How well do first-principles methods describe calcite-type InBO3?

Volume. Calculations give 10.49 Å³/atom with MS2, 10.4 Å³/atom with r2SCAN+rVV10, 10.9 Å³/atom with PET-OMat-S (machine-learned potential), 10.49 Å³/atom with DFT (r2SCAN), 10.41 Å³/atom with AFQMC on the volume (with the RPA's size correction), 10.75 Å³/atom with B3LYP, 10.89 Å³/atom with SevenNet-l3i5 (machine-learned potential), 10.46 Å³/atom with WC, 10.51 Å³/atom with DFT-PBEsol, 10.4 Å³/atom with r2SCANh, 10.89 Å³/atom with DFT-PBE, 10.48 Å³/atom with hybrid DFT (HSE06), 10.26 Å³/atom with DFT (LDA) and 10.74 Å³/atom with LAK. In the lab it is 10.36 Å³/atom (296 K, diffraction).

Lattice constant a. Calculations give 4.896 Å with DFT-PBE, 4.856 Å with DFT-PBEsol and 4.85 Å with DFT (r2SCAN). Measurements give 4.818 Å (X-ray diffraction at ambient conditions), 4.822 Å (296 K, diffraction) and 4.823 Å (calcite type).

Lattice constant c. Calculations give 15.74 Å with DFT-PBE, 15.45 Å with DFT-PBEsol and 15.51 Å with DFT (r2SCAN). In the lab it is 15.429 Å (X-ray diffraction at ambient conditions), 15.49 Å (G0_1 (calcite type)), 15.45 Å (calcite type (NaNO3 structure), hexagonal cell) and 15.438 Å (296 K, diffraction).

Bulk modulus. Calculations give 179 GPa with r2SCAN+rVV10, 174 GPa with DFT (r2SCAN), 149.2 GPa with DFT-PBE, 149.1 GPa with PET-OMat-S (machine-learned potential), 177.9 GPa with DFT (LDA), 174 GPa with hybrid DFT (HSE06), 176 GPa with AFQMC on the volume (with the RPA's size correction), 161.2 GPa with PET-OMAD-S (machine-learned potential) and 165.9 GPa with DFT-PBEsol. In the lab it is 158 GPa (synchrotron powder XRD in a diamond anvil cell at room temperature).

Band gap. Calculations give 2.63 eV with DFT-PBE, 4.94 eV with mBJ, 2.85 eV with DFT-PBEsol, 5.46 eV with PBE0, 4.71 eV with hybrid DFT (HSE06), 6.39 eV with DD-RSH-CAM with spin-orbit coupling, 2.71 eV with AM05, 3.23 eV with MS2, 3.58 eV with DFT (r2SCAN), 4.89 eV with GW (G0W0 from PBE), 5.56 eV with GW (G0W0 from r2SCAN), 3.04 eV with revPBE+SOC, 2.80 eV with DFT (LDA) and 5.66 eV with G0W0 with spin-orbit coupling. Experiment gives 5.3 eV (calcite type, powder).